DFT results

Sc₂Au in Pnma / DFT-r2SCAN / calculated electronic band gap 0.00 eV
CaAu in I4₁/amd / DFT-PBE / average volume per atom 26.1 Å3/atom
CaNH in Pnma / DFT-r2SCAN / enthalpy of formation -0.90 eV per atom
V₂Si₂O₉ in C2/c / DFT-r2SCAN / ρ 3.15 g/cc / signed distance to the hull of all other phases (positive above) 49 meV/atom / cohesive energy per atom 6.08 eV per atom
SiO2: α-quartz with 1 B added, and 1 O and 1 Si removed, in charge state −1, structure 7a5c55 / our DFT code (PBEsol) / relative energy (starting structure = 0) -4.25 eV
B2 RhIn / DFT-r2SCAN / enthalpy of formation -0.52 eV per atom
LaRhAs in P6₃/mmc / DFT-r2SCAN / ρ 7.96 g/cc / signed distance to the hull of all other phases (positive above) 25 meV/atom / cohesive energy per atom 5.33 eV per atom / density of states at the Fermi level 0.99 per eV per atom
CdTe: CdTe with 1 As and 3 Se added, and 3 Te removed, in charge state +1, structure 1084d6 / DFT-r2SCAN / relative energy (starting structure = 0) -0.16 eV
LaThB₂C₂ in P2₁/m / DFT-r2SCAN / calculated electronic band gap 0.00 eV
PbTh₃Si₄O₁₆ in P1 / r2SCAN+rVV10 / magnetic moment per atom 0.00 μB per atom
Ba₂TeO₅ in Pnma, (001) face / DFT-r2SCAN / VBM depth below vacuum 4.12 eV
MoS2: monolayer MoS2 with 3 O and 1 Si added, structure f7639e / our DFT code (PBEsol) / relative energy (starting structure = 0) -0.45 eV
KAs4O6Cl in P6/mmm / optB86b-vdW / average volume per atom 17.7 Å3/atom; vs expt.: volume = 17.68 Å³/atom (diffraction)
CuFe2S6 in P21/c / r2SCAN+rVV10 / ρ 4.83 g/cc / signed distance to the hull of all other phases (positive above) 26 meV/atom / cohesive energy per atom 4.03 eV per atom / density of states at the Fermi level 0.27 per eV per atom
BaLa2ZnO5 in I4/mcm / DFT-r2SCAN / optical permittivity ε_opt 4.46 / lowest optical phonon frequency ω_opt(Γ) 66 cm-1 / wavenumber of the highest vibrational mode at the Brillouin zone center with TO–LO splitting 626 cm-1
HfO2: the (−111) surface of monoclinic HfO2 with 2 Cl, 2 F and 2 H added, structure 645ec4 / our DFT code (PBEsol) / relative energy (starting structure = 0) -0.57 eV
Hg₅In₅As₆Se₄ in P-4m2 / DFT-PBE / ρ 6.47 g/cc / signed distance to the hull of all other phases (positive above) 53 meV/atom / cohesive energy per atom 2.22 eV per atom / density of states at the Fermi level 0.24 per eV per atom
LaDyNi₄ in F-43m, (100) face / RPBE (remark: on (100), nearest to Ni) / dissociative adsorption barrier of gas-phase N₂ (RPBE) 0.40 eV / activation barrier Ea for N₂(ads) dissociation calculated with the RPBE functional 0.95 eV / ETS for N₂ dissociation in RPBE 0.40 eV / final-state energy EFS for N₂ dissociation (adjacent fragments, RPBE) -0.92 eV
CsCl-type RuGa, (210) face / DFT-PBE / electron work function 4.41 eV
LaNiIn in P-62m / DFT-r2SCAN / magnetic moment per atom 0.00 μB per atom
AcPt₂Si₂ in C2/m, (113) face / DFT-r2SCAN / γ_surf 1.19 J/m^2
SnS:Na,Sb ([Na] = 10^19.95 cm⁻³, [Sb] = 10^19.6 cm⁻³) grown at 375 °C with anion share 1 / VASP (PBEsol with hybrid band edges) (remark: in holes, at the solubility limit) / log10 doping limit (cm⁻³) 19.87
MoC on 2.9 nm HfO2 and 0.4 nm SiO2, cap plane with 1 Al, contact plane with 2 Pt / our DFT code (PBE) / VT 0.368 V / log10 of the gate leakage J_leak -7.57 A/cm² / channel sheet density Ns 5.21 10¹²/cm² / gate effective work function 4.57 eV / work per unit area to separate the interface into two free surfaces 2.85 J/m^2
TlHfF₇ in P4₂nm / DFT-r2SCAN / ρ 6.32 g/cc / signed distance to the hull of all other phases (positive above) 33 meV/atom / cohesive energy per atom 4.74 eV per atom
LaRh₂P₂ in P4/nmm / DFT-r2SCAN / average volume per atom 16.9 Å3/atom
ilmenite-type ZnSiO3 in R-3 / DFT-r2SCAN / optical dielectric constant calculated with r2SCAN 3.54
nickeline (NiAs) / DFT-r2SCAN / enthalpy of formation -0.29 eV per atom; vs expt.: formation enthalpy = -73.3 kJ/mol (298.15 K)
as-grown Si:B (B concentration 10^20.2 cm⁻³, growth at 1100 °C) / VASP (PBEsol with hybrid band edges) / log₁₀(p/cm⁻³) 20.20 / acceptor ionization energy 0.0274 eV / supersaturation (μ − μ_sat) 0.234 eV
Li₂EuSiS₄ in I-42m / DFT-r2SCAN / enthalpy of formation -1.56 eV per atom
rock-salt ZnO / DFT-HSE06 / calculated electronic band gap 2.73 eV; vs expt.: ZnO (phase not stated): band gap = 3.37 eV (intrinsic ZnO)
MgSeO3 in Pnma / DFT-r2SCAN / average volume per atom 11.4 Å3/atom
SrCu₂P₂ in I4/mmm / DFT-r2SCAN / magnetic moment per atom 0.00 μB per atom